DFT results

At the PBEsol level, rhombohedral SrAg₂ZrSn₂ [R3m] (biaxial ε_∥ = -1.6%, (0001) plane) shows a cell volume per atom of 24.5 Å³/atom. At the PBEsol level, hexagonal Mn₃Fe₃Sn₂ [P-6m2] (biaxial ε_∥ = +0.5%, (0001) plane) shows a cell volume per atom of 13.3 Å³/atom. According to PBE, trigonal BeZnO₂ [P3m1] (biaxial ε_∥ = -0.75%, (0001) plane) has a cell volume per atom of 9.5 Å³/atom. At the AM05 level, rhombohedral MgZn₄S₃Se₂ [R3m] shows a cell volume per atom of 21.9 Å³/atom. According to PBEsol, tetragonal AuCuAl₄ [I422] (+2% uniaxial deformation along [001]) has a cell volume per atom of 16.1 Å³/atom. According to PBE, orthorhombic ordered Ta₀.₂₅Nb₀.₇₅O₂ [Pmmm] (biaxial ε_∥ = +1%, (010) plane) has a cell volume per atom of 12.2 Å³/atom. According to optB88-vdW, rocksalt SnSe has a cell volume per atom of 28.8 Å³/atom. As measured, it has a volume of 27.27 Å³/atom (diffraction). At the PBE level, orthorhombic Y₂Sc₃N₅ [Immm] shows a cell volume per atom of 12.9 Å³/atom. According to PBE, trigonal GaAlAsSb [P3m1] has a cell volume per atom of 26.8 Å³/atom. According to MACE-MPA-0 (machine-learned potential), rutile MnF₂ has a cell volume per atom of 13.9 Å³/atom. When it is measured, the volume is 13.11 Å³/atom (diffraction). At the MACE-MPA-0 (machine-learned potential) level, tetragonal NiBi₄ [P4/nbm] shows a cell volume per atom of 27.7 Å³/atom. According to PBEsol, rhombohedral Ru₃Co₃Ni [R3m] has a cell volume per atom of 11.9 Å³/atom. According to rev-vdW-DF2, PdTeSe [P3m1] (-1% biaxial strain in the (11-20) plane) has a cell volume per atom of 22.6 Å³/atom. At the PBEsol level, monoclinic Ta₂W₃Ge₅Si₅ [Cm] (-1.2% uniaxial deformation along [010]) shows a cell volume per atom of 14.4 Å³/atom. At the LDA level, cubic Mg₃P₂ [Pn-3m] shows a cell volume per atom of 21.4 Å³/atom. Measurements on it find a volume of 20.75 Å³/atom (diffraction). At the PET-MAD-S 1.6 (machine-learned potential) level, triclinic InAl₂GaAs₃Sb [P1] (P1 atomic arrangement with 58% mixed pairs) shows a cell volume per atom of 25.8 Å³/atom. According to PBE, tetragonal LuNbN₂F₂ [P-4m2] has a cell volume per atom of 12.1 Å³/atom. At the PET-MAD-S 1.6 (machine-learned potential) level, Cd10SSe8Te [Cm] shows a cell volume per atom of 29.1 Å³/atom. At the PBEsol level, trigonal LuAlP₂ [P3m1] shows a cell volume per atom of 24.3 Å³/atom. According to vdW-DF2, cubic Cs [Im-3m] has a cell volume per atom of 85.1 Å³/atom. Experiment gives Cs (Im-3m) a volume of 110.45 Å³/atom (5 K, diffraction). At the EDIP (force field) level, moissanite-6H (SiC) (biaxial ε_∥ = -1.2%, (11-20) plane) shows a cell volume per atom of 10.2 Å³/atom. In the lab, unstrained SiC (6-layer polytype, P63mc) shows a volume of 10.36 Å³/atom (diffraction). At the BKS (force field) level, monoclinic SiO₂ [C2] (-2% uniaxial deformation along [010]) shows a cell volume per atom of 17.5 Å³/atom. When unstrained SiO2 (P3221) is measured, the volume is 12.56 Å³/atom (298 K, diffraction). According to SevenNet-l3i5 (machine-learned potential), SrAl2HfO6 [P4/mmm] has a cell volume per atom of 10.2 Å³/atom. According to PBE, tetragonal CsCu₄Se₃ [P4/mmm] has a cell volume per atom of 22.1 Å³/atom.